Calculated properties

Within r2SCAN+rVV10, W4SeTe7 in P3m1, trigonal is found to have an atomic volume of 25.1 A^3/atom. CsCl-type MnPd (biaxial ε_∥ = -1%, (111) plane) was studied in HSE06 (remark: not the ground state), where its atomic volume equals 15.4 A^3/atom. In experiments on unstrained MnPd (Pm-3m), the volume is 15.63 Å³/atom (diffraction). Cd2Hg3S2Se3 in Cm (-1.2% biaxial strain in the (100) plane) was studied in MACE-MPA-0 (machine-learned potential), where its atomic volume equals 28.8 A^3/atom. Within rev-vdW-DF2, TaNb3S8 in Imm2, orthorhombic (at a pressure of 1.5 GPa) is found to have an atomic volume of 18.3 A^3/atom. ZrNbSi in P-62m, hexagonal was studied in SevenNet-l3i5 (machine-learned potential), where its atomic volume equals 18.2 A^3/atom. Within PET-OMat-S (machine-learned potential), Sc2CrCu9 in P4/mmm, tetragonal is found to have an atomic volume of 13.9 A^3/atom. Fr2NiF6 in Fm-3m, cubic (biaxial ε_∥ = +0.75%, (001) plane) was studied in r²SCAN, where its atomic volume equals 20.9 A^3/atom. Within vdW-DF2, Al5As4Sb in I-4, tetragonal (uniaxial [001] strain of +2.25%) is found to have an atomic volume of 26.4 A^3/atom. Within r²SCAN, InGa3Al2N6 in C222, orthorhombic (biaxial ε_∥ = -1%, (001) plane) is found to have an atomic volume of 11.6 A^3/atom. Within PBEsol, SrCu3InTe4 in Ama2, orthorhombic is found to have an atomic volume of 26.9 A^3/atom. Within SOGGA11, BaPtGe3 in I4mm, tetragonal is found to have an atomic volume of 21.9 A^3/atom. As measured, it has a volume of 21.31 Å³/atom (293 K, diffraction). Ba2MnO3 in P-3m1, trigonal (at a pressure of 8 GPa) was studied in rigid-ion Morse (force field), where its atomic volume equals 15.5 A^3/atom. As measured, Ba2MnO3 (Cc) at ambient pressure has a volume of 17.88 Å³/atom (diffraction). Within PET-OMat-S (machine-learned potential), W3Mo2N5 in Cm, monoclinic (biaxial ε_∥ = -1%, (001) plane) is found to have an atomic volume of 10.2 A^3/atom. RuCo3Al4 in P4/mmm, tetragonal was studied in MACE-MPA-0 (machine-learned potential), where its atomic volume equals 12.1 A^3/atom. σ-Ta2Al in P42/mnm (+2.4% biaxial strain in the (001) plane) was studied in SevenNet-0 (machine-learned potential), where its atomic volume equals 17.7 A^3/atom. HfZr2Se3Te3 in P3m1, trigonal was studied in rev-vdW-DF2, where its atomic volume equals 27.4 A^3/atom.